Calculated properties

compound & space group & system & method & remark & result & observed \\
\hline
hexagonal FeZnO$_{2}$ & P$\bar{6}$m2 & on the lattice of MnZnO2 & PBEsol & - & net magnetization 1.01 μB per atom & - \\
hexagonal-diamond Ge & P63/mmc & - & PBE & - & polycrystalline shear modulus in the Voigt-Reuss-Hill approximation 41.11 GPa; modulus of elasticity (Hill average) 96.13 GPa; elastic tensor component C$_{11}$ 104.5 GPa; elastic tensor component C$_{12}$ 15.79 GPa; elastic tensor component C$_{13}$ 16.40 GPa; elastic tensor component C$_{33}$ 132.3 GPa & Ge (Fd-3m): shear modulus 56.4 GPa (isotropic-solid value), Young's modulus 130.3 GPa (298 K, quasi-isotropic) \\
ZrSSe & P-3m1 & - & rev-vdW-DF2 & - & elastic tensor component C$_{44}$ 11.66 GPa; Poisson's ratio (Hill) 0.217 & - \\
Mn2Ru2O7 & Fd-3m & - & r²SCAN & - & net magnetization 1.26 μB per atom & - \\
In2GaAlO6 & P-6m2 & +1.6% uniaxial strain along [0001], other dimensions held & PBE & - & total (electronic + ionic) dielectric constant 12.6 & - \\
cubic Sr$_{2}$HfZrO$_{6}$ & Fm$\bar{3}$m & - & r²SCAN & doubtful: it includes the strain energy of another functional's geometry & E$_{form}$ -3.66 eV per atom & - \\
triclinic SnSiGe$_{2}$O$_{8}$ & P$\bar{1}$ & +1% biaxial strain in the (001) plane & PBE & - & volume 10.1 Å3/atom & - \\
CdI$_{2}$ & - & ultrathin sheet, +4% biaxial strain in its plane & PBEsol & - & E(ε) − E(0) 16.58 meV per atom; average in-plane stress σ$_{2D}$ (+ tensile, − compressive) 1.226 N/m & - \\
cubic BaZrO$_{3}$ & - & -1.5% biaxial strain in the (001) plane & AM05 & doubtful & hole effective mass (harmonic mean over directions) 1.191 m_e & - \\
hexagonal Al$_{5}$C$_{3}$N & P6$_{3}$/mmc & -2% uniaxial strain along [0001] & PET-MAD-S 1.6 (machine-learned potential) & - & E(ε) − E(0) 4.550 meV per atom; uniaxial stress σ (positive in tension) -6.540 GPa & - \\
monoclinic In$_{2}$Ga$_{2}$PSbAs$_{2}$ & C2 & +1.5% uniaxial strain along [010] & PBE & - & lattice parameter along the a axis 13.26 angstrom; unit-cell parameter b 6.132 angstrom; unit-cell edge length c 6.013 angstrom; density 5.096 g/cm^3; ⟨d$_{NN}$⟩ 2.516 angstrom; shortest P nearest-neighbour distance 2.411 angstrom & - \\
orthorhombic Ga$_{2}$ZrWO$_{8}$ & Amm2 & - & PBE & - & volume 18.7 Å3/atom & - \\
ScB7N8 & Cm & +1% uniaxial strain along [010] & PBE+D3(BJ) & - & lattice parameter along the a axis 14.64 angstrom; unit-cell parameter b 2.595 angstrom; unit-cell edge length c 8.641 angstrom; density 2.550 g/cm^3; ⟨d$_{NN}$⟩ 1.480 angstrom; shortest B nearest-neighbour distance 1.390 angstrom & - \\
orthorhombic LaAu & Cmcm & +4.5% shear strain between [100] and [001] & r²SCAN & - & density of states within about 0.2 eV of the Fermi energy 0.674 states/eV per atom; avg. Fermi velocity v$_{F}$ 4.782 10⁵ m/s; E(ε) − E(0) 4.393 meV per atom; τ$_{shear}$ 1.215 GPa & - \\
TlReS4 & I41/amd & at 3 GPa & PBE & - & calculated band-gap energy 0.46 eV & - \\
rhombohedral Ga$_{7}$N$_{2}$P$_{5}$ & R3m & +1.5% biaxial strain in the (0001) plane, other dimensions held & PBEsol & - & E(ε) − E(0) 5.345 meV per atom; average of the two in-plane principal stresses (tension taken as positive) 3.220 GPa & - \\
tetragonal In & I4/mmm & - & PBEsol & - & density 7.428 g/cm^3 & density 7.3 g/cm³ (distorted fcc) \\
ceria (CeO$_{2}$) & - & +4.5% uniaxial strain along [111] & PBE & - & lattice parameter along the a axis 5.494 angstrom; density 6.911 g/cm^3; ⟨d$_{NN}$⟩ 2.347 angstrom; shortest O nearest-neighbour distance 2.347 angstrom; longest O–X distance (X = first-shell neighbor) 2.472 angstrom; average strain perpendicular to the loading direction -1.484 % & unstrained CeO2 (Fm-3m): a = 5.41 Å (295 K, diffraction), density 7.3 g/cm³ (given as specific gravity) \\
tetragonal Ni$_{2}$PtCuAl$_{2}$ & P$\bar{4}$m2 & at 10 GPa & PBEsol & - & volume 14.1 Å3/atom & - \\
monoclinic TiVGeSi$_{3}$ & C2 & +1.6% uniaxial strain along [001] & PBE & - & lattice parameter along the a axis 4.764 angstrom; unit-cell parameter b 8.221 angstrom; unit-cell edge length c 4.958 angstrom; density 5.032 g/cm^3; ⟨d$_{NN}$⟩ 2.545 angstrom; shortest Ti nearest-neighbour distance 2.555 angstrom & - \\
triclinic Al$_{12}$P$_{6}$As$_{3}$BiSb$_{2}$ & P1 & - & PBEsol & doubtful & m$_{e}$* 0.32 m_e & - \\
hexagonal Gd$_{5}$Ni$_{9}$As$_{4}$P$_{3}$ & P$\bar{6}$ & - & PBE+U & - & E$_{form}$ -0.84 eV per atom & - \\
HgCd2S2Se & P3m1 & -1.6% biaxial strain in the (0001) plane & PBEsol & - & strain component in the direction normal to (0001) 1.480 % & - \\
BaSr2Cl6 & P-6 & - & BLYP & - & m$_{e}$* 0.60 m_e & - \\
rhombohedral Ga$_{5}$PAs$_{2}$Sb$_{2}$ & R3m & - & PBE & - & lowest optical phonon frequency at Γ (imaginary shown as negative) 17.33 cm⁻¹ & - \\
cubic Ba$_{2}$BiSbO$_{6}$ & - & - & SevenNet-0 (machine-learned potential) & - & volume 16.3 Å3/atom & volume 15.79 Å³/atom (diffraction) \\
cubic Li$_{2}$RhAl & F$\bar{4}$3m & - & rev-vdW-DF2 & - & density of states within about 0.2 eV of the Fermi energy 0.340 states/eV per atom; avg. Fermi velocity v$_{F}$ 7.693 10⁵ m/s & - \\
cubic Pt$_{2}$BeGa & Fm$\bar{3}$m & - & SevenNet-0 (machine-learned potential) & without LO-TO splitting & highest phonon wavenumber at q = 0 (without LO–TO splitting) 138 cm⁻¹ & - \\
As$_{2}$Te$_{3}$ & - & ultrathin sheet, -1.5% uniaxial strain along a shortest lattice vector & PET-MAD-S 1.6+D3(BJ) (machine-learned potential) & without LO-TO splitting & highest phonon wavenumber at q = 0 (without LO–TO splitting) 213 cm⁻¹ & - \\
orthorhombic In$_{3}$AlP$_{3}$Sb & Amm2 & - & r²SCAN & - & calculated band-gap energy 0.67 eV & - \\
double perovskite barium manganese tungstate & - & - & PBEsol & - & density 7.414 g/cm^3; ⟨d$_{NN}$⟩ 2.148 angstrom; lattice parameter along the a axis 8.173 angstrom; mean bond length between the Mn site and its 6 nearest neighbours 2.151 angstrom & a = 8.203 Å (X-ray powder diffraction) \\
monoclinic CsO$_{3}$Cl & P2$_{1}$/m & - & PBEsol & without LO-TO splitting & highest phonon wavenumber at q = 0 (without LO–TO splitting) 928 cm⁻¹ & - \\